Ag<sub>3</sub>Ge [P6<sub>3</sub>/mmc, No. 194] by PET-OMat-S (machine-learned potential) -> bulk modulus 76 GPa
Ga<sub>2</sub>MgTe<sub>4</sub> [Ama2, No. 40] by r²SCAN -> G<sub>VRH</sub> 16.08 GPa, E<sub>VRH</sub> 40.73 GPa, Poisson's ratio (Hill) 0.267, polycrystalline longitudinal sound velocity 3.215 km s⁻¹, shear sound speed (polycrystalline) 1.813 km s⁻¹
WCu2Co [R-3m] by PBEsol -> net spin moment 0.40 μB/atom
CdBa<sub>3</sub>O<sub>4</sub> [Cmmm, No. 65] by r²SCAN (remark: doubtful) -> reciprocal of the direction-averaged inverse hole effective mass 0.882 mₑ
Fe<sub>2</sub>MoCrAs<sub>4</sub> [Pm, No. 6] by PBEsol -> ΔH<sub>f</sub> -0.23 eV/atom
In<sub>2</sub>Mg<sub>2</sub>Se<sub>3</sub>Te<sub>2</sub> [P-3m1, No. 164] by SOGGA11-X -> calculated E<sub>gap</sub> 3.60 eV
AlCuPt<sub>2</sub> [Cmmm, No. 65] by r²SCAN -> D(E) averaged from about 0.2 eV below to about 0.2 eV above E<sub>F</sub> 0.278 states/eV per atom, avg. Fermi velocity v<sub>F</sub> 8.056 10⁵ m/s, E − E(P4/mmm) 39.45 meV/atom
SnAl<sub>2</sub>SrBa<sub>2</sub>O<sub>9</sub> [P-3m1, No. 164] by r²SCAN -> volume 12.4 A^3/atom
CaNi2Sb2 [P4/nmm] by PBEsol -> ΔH<sub>f</sub> -0.54 eV/atom
chalcopyrite AgAlS2 [I-42d] by PBEsol -> volume 20.7 A^3/atom [observed: volume = 20.80 Å³/atom (diffraction)]
GaNiPtIr [P4/nmm, No. 129] by PBEsol -> D(E) averaged from about 0.2 eV below to about 0.2 eV above E<sub>F</sub> 1.017 states/eV per atom, spin polarisation in the vicinity of the Fermi level -26.24 %, maximum site-projected spin moment 0.573 μB
CuAgS<sub>2</sub> [P2<sub>1</sub>/c, No. 14] by PBEsol -> D(E) averaged from about 0.2 eV below to about 0.2 eV above E<sub>F</sub> 0.359 states/eV per atom
Ga<sub>3</sub>Ru<sub>5</sub> [Cmmm, No. 65] by PBEsol -> net spin moment 0.25 μB/atom
Pb<sub>3</sub>SeTe<sub>2</sub> [Cmmm, No. 65], pressurized to 8 GPa by r²SCAN -> lattice constant a 5.361 angstrom, unit-cell parameter b 15.98 angstrom, c lattice constant 3.699 angstrom, mass density 10.02 g/cm^3, average distance from each atom to its closest neighbor 3.181 angstrom, shortest bond length from Pb to its first coordination sphere 3.106 angstrom
Ti4CoNi8Al3 [P4/mmm], at 8 GPa by MACE-MPA-0 (machine-learned potential) -> volume 12.1 A^3/atom
AlMn [Pm-3m, No. 221] by r²SCAN -> D(E) averaged from about 0.2 eV below to about 0.2 eV above E<sub>F</sub> 0.510 states/eV per atom, avg. Fermi velocity v<sub>F</sub> 5.665 10⁵ m/s, spin polarisation in the vicinity of the Fermi level -35.63 %, maximum site-projected spin moment 3.184 μB [observed: AlMn (τ, P4/mmm): ordered moment = 1.94 μB (for Mn)]
PbZnTe2 [R-3m], at 1 GPa by r²SCAN -> volumetric strain -1.877 %
SnGa<sub>2</sub>ZnO<sub>6</sub> [R3, No. 146] by MACE-MPA-0 (machine-learned potential) -> G<sub>VRH</sub> 65.85 GPa, E<sub>VRH</sub> 175.3 GPa, c<sub>11</sub> 301.5 GPa, c<sub>12</sub> 151.4 GPa, c<sub>13</sub> 102.5 GPa, c<sub>33</sub> 258.1 GPa
ScGaGe [Cmcm] by HSE06 -> volume 18.2 A^3/atom
BaSiBr<sub>6</sub> [Fm-3m, No. 225] by PBEsol (remark: doubtful) -> electron effective mass m* 0.43 mₑ
TiPt2S2Se4 [P-3m1] by r2SCAN+D3(BJ) -> volume 20.9 A^3/atom
Bi2O2Te [I4/mmm], -0.5% uniaxial strain along [110] by TM -> D(E) averaged from about 0.2 eV below to about 0.2 eV above E<sub>F</sub> 0.051 states/eV per atom
Pt<sub>3</sub>S<sub>3</sub>TeSe<sub>2</sub> [Cm, No. 8], -0.8% isotropic strain within the (001) plane by PBEsol -> maximum first-shell S–neighbour separation r<sub>max</sub> 2.438 angstrom, strain along the (001) plane normal 0.098 %
Mo<sub>3</sub>S<sub>3</sub>Se<sub>2</sub>Te [Cm, No. 8] by mTASK -> calculated E<sub>g</sub> (direct) 1.691 eV
BiSn<sub>4</sub>Ca<sub>2</sub>Sb<sub>3</sub> [Pm, No. 6] by r²SCAN -> D(E) averaged from about 0.2 eV below to about 0.2 eV above E<sub>F</sub> 0.336 states/eV per atom
In<sub>2</sub>Cu<sub>2</sub>AuNi<sub>3</sub> [Amm2, No. 38] by MACE-MPA-0 (machine-learned potential) -> ΔH<sub>f</sub> -0.03 eV/atom
Pt<sub>5</sub>Pd<sub>3</sub>Cr<sub>2</sub> [Pm, No. 6], moments aligned ferromagnetically by PBEsol -> D(E) averaged from about 0.2 eV below to about 0.2 eV above E<sub>F</sub> 1.387 states/eV per atom, spin polarisation in the vicinity of the Fermi level 21.87 %, maximum site-projected spin moment 2.352 μB
S [Cmcm, No. 63], pressurized to 1.5 GPa by r2SCAN+D3(BJ) (remark: doubtful) -> reciprocal of the direction-averaged inverse hole effective mass 0.535 mₑ
Ni<sub>3</sub>CuCa<sub>8</sub> [Pm, No. 6] by PET-OMat-S (machine-learned potential) -> volume 28.9 A^3/atom
AuFe [R-3m, No. 166], ↑↓↑↓ spin stacking of (10-11) planes by PBEsol -> D(E) averaged from about 0.4 eV below to about 0.4 eV above E<sub>F</sub> 1.223 states/eV per atom, maximum site-projected spin moment 2.745 μB, ΔE relative to the FM-initialized calculation 138.5 meV per Fe atom [observed: AuFe (P4/mmm): ordered moment = 2.5 μB (film, for Fe)]
CClN [I4mm, No. 107], pressurized to 4 GPa by r²SCAN -> calculated E<sub>gap</sub> 4.94 eV
ScBiS3 [R3c] by B3LYP -> calculated E<sub>g</sub> (direct) 2.875 eV